{"formula": "3R-silver indium oxide", "xc": "r²SCANh", "computed direct gap Eg^dir [eV]": 2.35, "measured": "smallest direct gap 3.0 eV (3-layer polytype, powder, diffuse reflectance)"}
{"formula": "TaCl5", "sg": "C2/m", "xc": "HSE06+D3", "computed direct gap Eg^dir [eV]": 3.98}